Calculated properties

SevenNet-0+D3(BJ) (machine-learned potential) run on SrRhO6Cl [P312] finished: lowest optical-branch frequency at the BZ center (negative for an imaginary mode) = -155.9 cm⁻¹
PBEsol+DMFT run on RhSn [Pnma] finished: largest local d moment surviving at long times in the paramagnet = 0.026 Bohr magnetons, highest instantaneous on-site magnetic moment of the d electrons = 1.133 Bohr magnetons, quasiparticle mass renormalization = 1.068
DFT-HSE06 run on LuOF [R-3m] finished: calculated band gap = 6.87 eV
r²SCAN+D3(BJ) run on C3H3IN2O3 [P21/m] finished: volume per atom = 12.9 Å³/atom
PET-MAD-S 1.6 (machine-learned potential) run on Mg3Hg4Se2Te5 [R3m] finished: heat of formation = -0.65 eV/atom
DFT-HSE06 run on Ba6Bi3Se2 [I4/mmm] finished: N(E) within ~0.4 eV of EF = 0.265 states/eV per atom
rMS-RPBEl run on PdPt2AsTe [P21/m] finished: heat of formation = -0.27 eV/atom
PET-OMat-S (machine-learned potential) run on PdHg2Zn2 [R-3m] finished: volume per atom = 18.1 Å³/atom
EV93 run on Mn3Pb [P63/mmc], at 2 GPa finished: magnetization M = 2.71 μB per atom
DFT-r2SCAN run on Ba2PtCu [P21/m] finished: shortest Pt nearest-neighbor distance = 2.635 Å
DFT-HSE06 run on CaLaNi4Ge4 [P4/mmm] finished: calculated band gap = 0.00 eV
DFT-PBEsol run on manganese diboride (MnB2) [P6/mmm], on the lattice of NbB2 finished: magnetization M = 0.94 μB per atom; vs measured: unstrained MnB2 (AlB2 type, P6/mmm): saturation moment per atom 0.0833 μB (bulk magnetic measurements)
DFT-PBEsol run on ordered K0.5Li0.5NbS3 [R3], +3% biaxial strain in the (10-10) plane, other dimensions held finished: directional harmonic mean hole mass ⟨1/mh*⟩⁻¹ = 0.706 mₑ, strain energy = 6.818 meV per atom, ⟨σ∥⟩ (tension positive) = 1.448 GPa
DFT-HSE06 run on Mg2Cd3Se4Te [Imm2], on the lattice of Mg2Zn3Se4Te finished: mean nearest-neighbor separation = 2.529 Å, average distance from the Cd site to its 4 nearest neighbors = 2.579 Å
DD-r²SCANH run on alpha-AgGaO2 [R-3m] finished: calculated band gap = 2.33 eV; vs measured: band gap 2.5 eV (3-layer polytype, powder, diffuse reflectance)
DFT-HSE06 run on Al8Pb [I4/mmm] finished: heat of formation = 0.14 eV/atom